| Compound | Symmetry | Case | Functional | Remark | Result | observed |
|---|---|---|---|---|---|---|
| AlCo2Ti2 | No. 127 | (100)-oriented surface, thickness t = 13.5 Å | vdW-DF3-opt2 | - | work function 3.99 eV | - |
| Co2GeNi2Si3 | No. 42 | (110)-oriented surface, thickness t = 6.6 Å | HISS | doubtful: it includes the strain energy of another functional's geometry | surface energy γ 1.09 J/m^2 | - |
| Cu2Pd2Sn | No. 12 | - | MACE-MPA-0 (machine-learned potential) | without LO-TO splitting | highest Γ-point phonon frequency 181 cm^-1 | - |
| S3SeSnZr | No. 31 | neutral interstitial Zr, simulation box of 24 atoms | HISS | doubtful: the moment doesn't fit the electron count, so bands are partly filled on this k-mesh | calculated E_LUMO − E_HOMO 0.000 eV; net spin magnetic moment per cell 1 μB; maximum local spin moment 0.131 μB | - |
| S5TeTi3 | No. 156 | Sb incorporated on the Te sublattice, 1 out of 4 | MS0 | - | mean density of states in a window of roughly ±0.4 eV centred on EF 0.318 states/eV per atom | - |
| Cd4SSe3 | No. 12 | (010)-oriented surface, thickness t = 7.9 Å | HSE12s | doubtful: this k-mesh is coarse for a metal | ionization potential (IP) 5.59 eV | - |
| CuSiSr2 | No. 160 | neutral Si vacancy defect, simulation box of 28 atoms | optB88-vdW | - | mean density of states in a window of roughly ±0.4 eV centred on EF 0.619 states/eV per atom | - |
| wurtzite BP | P63mc | neutral B vacancy, 36-atom cell | r2SCAN meta-GGA | - | net spin magnetic moment per cell 1.072 μB; maximum local spin moment 0.196 μB | - |
| TaMo3S7Te | P3m1 | neutral S vacancy (site 1 of 7), 36-atom cell, from the pure elements | rMS-RPBEl | doubtful: it includes the strain energy of another functional's geometry | energy of formation 2.53 eV | - |
| MgScCuZn | F-43m | - | PET-OMat-S (machine-learned potential) | - | polycrystalline longitudinal sound velocity 5.049 km s⁻¹; polycrystalline shear wave velocity 2.789 km s⁻¹; Debye temperature (elastic) 359.7 K | - |
| Au2GaZr | No. 225 | - | DFT (PBEsol) | - | ΔHf -0.51 eV atom⁻¹ | - |
| CuGe2La | No. 63 | (001)-oriented surface, thickness t = 6.3 Å | r2SCAN meta-GGA | - | mean NN distance 2.661 Å; film thickness (nucleus to nucleus) 4.576 Å; closest atom–atom distance 2.412 Å | - |
| Ag12Ba2Sr | No. 69 | - | DFT (PBEsol) | - | mean density of states in a window of roughly ±0.4 eV centred on EF 0.346 states/eV per atom; mixing enthalpy with respect to I4/mmm SrAg4 and I4/mmm BaAg4 3.836 meV per atom | - |
| MgO5TiZr | No. 12 | - | HSEsol | - | calculated minimum vertical band gap 4.611 eV | - |
| BeSnPAs | Cc | Al substituting for Be, 1 in 8 | r2SCAN meta-GGA | - | substitution energy E_sub 0.47 eV | - |
| K2NbCl6 | P-3m1 | neutral Nb interstitial, 27-atom cell | DFT-LDA | - | mean density of states in a window of roughly ±0.4 eV centred on EF 0.562 states/eV per atom | - |
| Ba4ZrTaRu2O12 | R-3m | - | BEEF-vdW | - | net magnetic moment μ 0.15 μB/atom | - |
| AgCu2Pt | No. 123 | (110)-oriented surface, thickness t = 3.9 Å | HISS | doubtful: it includes the strain energy of another functional's geometry | surface energy γ 1.50 J/m^2 | - |
| Al3In2P5 | No. 160 | - | revTPSS | doubtful: it includes the strain energy of another functional's geometry | ΔHf -0.38 eV atom⁻¹ | - |
| CuMg2Y2 | No. 72 | - | DFT (PBEsol) | - | bulk modulus B0 49 GPa | - |
| GeSe2 | No. 12 | I incorporated on the Se sublattice, 1 out of 24 | r2SCAN meta-GGA | doubtful: the moment doesn't fit the electron count, so bands are partly filled on this k-mesh | calculated maximum bandgap in the neighbourhood of the Fermi energy 0.889 eV; calculated E_LUMO − E_HOMO 0.000 eV | undoped GeSe2 (amorphous): optical gap 2.2 eV (optical absorption) |
| Cu3O8P2 | No. 146 | - | DFT (PBEsol) | not the ground state | maximum local spin moment 0.622 μB | Cu3O8P2 (P-1): ordered moment 0.68 μB (for Cu) |
| AlNiTa4 | No. 124 | Ge incorporated on the Al sublattice, 1 out of 4 | HSE06 hybrid DFT | - | substitution energy E_sub -0.94 eV | - |
| HfTiSi2O8 | Cm | neutral O vacancy (site 2 of 8), 36-atom cell | DFT (PBEsol) | doubtful: the cell isn't fully relaxed | net spin magnetic moment per cell 0.000 μB; maximum local spin moment 0.257 μB | - |